First-principles data

Calculations on Ti9NbZn2 in P4/mmm with r²SCAN yield a volume of 16.7 Å³ per atom.

Calculations on AuSn2S in R-3m with r²SCAN yield a wavelength (dip in reflectance) of 560 nm and a reflectance (dip in reflectance) of 63 %.

With r²SCAN, we obtain for kyawthuite (BiSbO4) in C2/c a hole mass (at 7° from c) of 1.3 m_e, a hole mass (along b) of 3.4 m_e and a hole mass (at 7° from the normal to the bc plane) of 10 m_e.

With HSE06, we obtain for La3AuS6 in P-1 a theoretical least direct gap of 1.83 eV, a theoretical band gap with spin-orbit coupling of 1.73 eV and a theoretical least direct gap with spin-orbit coupling of 1.86 eV.

With r²SCAN+rVV10, we obtain for RbZnSb in P-6m2 an electron density of states mass of 0.12 m_e, an effective density of conduction states at 300 K of 1.1e+18 per cm³, a distance to the next conduction band of 0.87 eV, a hole mass of 0.36 m_e, a hole density of states mass of 1.1 m_e and an effective density of valence states at 300 K of 2.8e+19 per cm³.

With r²SCAN, we obtain for ErMg in Pm-3m an interband ε2 (3 eV) of 12 and an interband ε2 (5 eV) of 4.0.

Calculations on Ho2(C2O4)(HPO3)2·4H2O in P-1 with r²SCAN (remark: 4f levels left out) yield a gap slope with pressure of 11.0 meV/GPa, a theoretical gap slope with log volume of -0.49 eV, a theoretical least direct gap slope with log volume of 0.14 eV and a hydrostatic bulk modulus of 44.2 GPa.

With r²SCAN, we obtain for Mg2IrAg in P4/mmm a width of hyperbolic range of 0.00 eV and a mean interband ε2 from 800 to 2500 nm of 20.

With GW (G0W0 from r²SCAN), we obtain for ordered Sb2Se1.5S1.5 in P2_1/m a theoretical band gap of 1.59 eV. In experiments on Sb2Se1.5S1.5 (alloy, Pnma), the band gap is 1.33 eV (nanostructure, optical absorption).

Calculations on NaAlSiO4 in P213 with r²SCAN+SOC yield a valence spin splitting of 2 meV and a conduction spin splitting of 0.00 meV.

With r²SCAN+rVV10, we obtain for H2ICl2 in C2/c a mean Bader charge (H) of 0.36 e, a mean Bader charge (I) of 0.02 e and a mean Bader charge (Cl) of -0.37 e.

Calculations on LaHfNi10 in Pmmm with r²SCAN yield a mean Bader charge (La) of 1.43 e, a mean Bader charge (Hf) of 1.81 e and a mean Bader charge (Ni) of -0.32 e.

With r²SCAN+rVV10, we obtain for Cs3SnGe2Cl9 in P-3m1 a field gradient Vzz (Sn) of -0.165 ×10²¹ V/m², a field gradient's asymmetry (Sn) of 0.00, a field gradient Vzz (Ge) of -0.033 ×10²¹ V/m², a field gradient's asymmetry (Ge) of 0.00, a quadrupole coupling size (Ge) of 0.157 MHz and a highest NQR line (Ge) of 0.026 MHz.

With HSE06, we obtain for Mo2(PO4)3 in P1 a sizes of the largest moments within atomic spheres (Mo) of 1.09 μB.

Calculations on SrMnRhO6 in P312 with r²SCAN yield a bulk over shear modulus of 2.36, a longitudinal sound speed of 5.92 km/s, a transverse sound speed of 3.08 km/s, a mean sound speed of 3.45 km/s, a Debye temperature of 435 K and a minimum lattice thermal conductivity of 1.2 W/(m K).

Calculations on ordered Cs0.5K1.5NaBi in P3m1 with r²SCAN+rVV10 yield an electrons per atom (filled shells, Cs 5p) of 6.0, a band centre from the valence band top (filled shells, Cs 5p) of -9.56 eV, an electrons per atom (filled shells, K 3p) of 6.0, a band centre from the valence band top (filled shells, K 3p) of -14.96 eV, an electrons per atom (filled shells, Bi 6s) of 1.8 and a band centre from the valence band top (filled shells, Bi 6s) of -9.13 eV.

Calculations on NiPtCuGa in F-43m with r²SCAN yield a theoretical band gap with spin-orbit coupling of 0.00 eV.

With r²SCAN, we obtain for double perovskite Ba2YTaO6 in Fm-3m a formation energy of -3.48 eV per atom.

Calculations on Y3RhC4 in Immm with r²SCAN yield a mean interband ε2 from 800 to 2500 nm of 13.

Calculations on Ca6N3HI2 in P-3m1 with r²SCAN yield a theoretical least direct gap of 2.71 eV and a theoretical band gap with spin-orbit coupling of 2.41 eV.

With r²SCAN, we obtain for HfTiRh in P4/mmm an electrons per atom (filled shells, Hf 5d) of 3.1, a band centre from the Fermi level (filled shells, Hf 5d) of -2.08 eV, an electrons per atom (filled shells, Ti 3d) of 2.8, a band centre from the Fermi level (filled shells, Ti 3d) of -1.61 eV, an electrons per atom (filled shells, Rh 4d) of 8.3 and a band centre from the Fermi level (filled shells, Rh 4d) of -3.32 eV.

Calculations on RaSrAs6 in Cm with r²SCAN+rVV10 yield an interband ε2 (0.5 eV) of 1.7, an interband ε2 (0.75 eV) of 2.2, an interband ε2 (1 eV) of 4.2, an interband ε2 (1.25 eV) of 4.9, an interband ε2 (1.5 eV) of 4.6 and an interband ε2 (2 eV) of 6.1.

With r²SCAN+rVV10, we obtain for InCrS3 in Cmc2_1 an elastic constant (C44) of 6.8 GPa, an elastic constant (C55) of 39.1 GPa and an elastic constant (C66) of 20.4 GPa.

Calculations on Zr2Bi in C2/m with r²SCAN yield a plasma frequency of 2.49 eV, a rms Fermi velocity of 3.58 ×10⁵ m/s, a resistivity times mean free path of 31.3 ×10⁻¹⁶ Ω m², a lowest plasma frequency of 2.08 eV, a highest plasma frequency of 2.72 eV and a resistivity times mean free path along best axis of 26.7 ×10⁻¹⁶ Ω m².